First-principles data

Calculations on Ni₃Au (Imm2) (biaxially strained by +0.5% in the (010) plane) with MACE-MPA-0 (machine-learned potential) yield a ΔE vs. the undeformed cell of 0.642 meV per atom and an average of the two in-plane principal stresses (tension taken as positive) of 1.595 GPa.
Calculations on HfSnS4 (P-3m1) (+1.2% biaxial strain in the (0001) plane) with vdW-DF-cx yield a ΔE vs. the undeformed cell of 3.105 meV per atom and an average of the two in-plane principal stresses (tension taken as positive) of 1.812 GPa.
Calculations on a 2D sheet of ordered W₀.₅Mo₀.₅O₃ (in-plane ε_xx = ε_yy = +2.4%) with DFT-PBE (remark: doubtful) yield an electron affinity χ of 6.55 eV.
Calculations on orthorhombic SiSe₂ (biaxially strained by +1.5% in the (001) plane) with rev-vdW-DF2 (remark: without LO-TO splitting) yield a highest-frequency Γ mode without LO–TO splitting of 485 cm-1. Experimentally, unstrained SiSe2 (bulk chain structure of edge-sharing tetrahedra, Ibam) has a highest zone-centre phonon of 515 cm⁻¹ (Raman).
Calculations on W₂Mo₂S₇Se (P3m1) with HSE06@PBE yield a computed band gap of 1.15 eV.
With GFN1-xTB (tight binding), we obtain for TiSi₄C₅ (R3m) (P = 6 GPa) a harmonic mean of the directional hole effective masses of 1.195 m_e.
With DFT (r2SCAN), we obtain for SiC (Pmma) (P = 2 GPa) a N(E) within ~0.2 eV of E_F of 0.187 states/eV per atom and a mean Fermi speed of 8.564 10⁵ m/s.
With DFT-PBEsol, we obtain for damiaoite (PtIn₂) (P = 3 GPa) a N(E) within ~0.2 eV of E_F of 0.370 states/eV per atom and a mean Fermi speed of 11.61 10⁵ m/s.
With optB86b-vdW, we obtain for WAsBr (P-3m1) a N(E) within ~0.4 eV of E_F of 0.220 states/eV per atom and an energy difference ΔE with respect to the P63mc ordered configuration of 22.95 meV per atom.
With SevenNet-0 (machine-learned potential), we obtain for WCu (R-3m) an atomic volume of 14.7 A^3/atom.
With TPSS, we obtain for Ni2SnBi (P-6m2) (at 16 GPa) a computed band gap of 0.00 eV.
Calculations on Fe3NiB4 (Pm) (+0.8% biaxial strain in the (010) plane) with DFT-PBE yield an atomic volume of 8.1 A^3/atom.